| compound | symmetry | system | theory | remark | result | observed |
|---|---|---|---|---|---|---|
| RhPb | P6/mmm | - | AM05 | - | formation energy per atom -0.1 eV per atom | formation enthalpy -33 kJ/mol (high-temperature direct synthesis calorimetry) |
| strontium tin selenide Sr2SnSe5 | P21212 | - | r2SCAN+D3 | - | formation energy per atom -1.4 eV per atom | - |
| filled skutterudite LaFe4Sb12 | - | - | r2SCAN+D3 | - | formation energy per atom -0.2 eV per atom | - |
| Na2Ti3O7 (sodium trititanate) | P21/m | - | vdW-DF-cx | - | unit-cell parameter a 8.588 Å; b lattice parameter 3.797 Å; c-axis length 9.111 Å; beta 101.81 deg | - |
| scandium chromium oxide Sc3CrO6 | R-3 | - | r2SCANh | - | unit-cell parameter a 8.754 Å; c-axis length 10.202 Å | a = 8.82, c = 10.22 Å |
| beta-Ti3Au | Pm-3n | - | OFR2 | - | spin magnetic moment of Ti 0.00 Bohr magnetons | - |
| zinc-blende mercury selenide | - | - | PET-OMat, Reuss's bound at 300 K, on a structure that the potential relaxed and DFT didn't | - | B_0 39 GPa | bulk modulus 48.3 GPa |
| rhenium silicide Re4Si7 | Cm | - | LDA | - | formation energy per atom -0.5 eV per atom | - |
| mullite-type BiMn2O5 | - | - | optB86b-vdW, Reuss's bound, as under hydrostatic pressure | - | B_0 145 GPa | bulk modulus 138 GPa (synchrotron powder XRD in diamond anvil cell) |
| Cs2AgVS4 | Fddd | - | r2SCAN+rVV10 | - | calculated smallest valence-to-conduction band separation at the same k-point 1.79 eV | - |
| C | Fd-3m | on the r2SCAN structure | G0W0 and the Wannier-Mott model, for the lowest exciton, which may be dark or indirect | estimated for the indirect exciton, with the direct one at 7.53 eV, and with the binding by the Wannier–Mott model | calculated optical band gap energy 5.69 eV | band gap 5.47 eV (diamond, undoped) |
| cubic iron germanide | - | - | r2SCANh | in its own antiferromagnetic order | net magnetic moment μ 0.0 μB per atom | net moment 0.5 μB/atom (on a bulk sample) |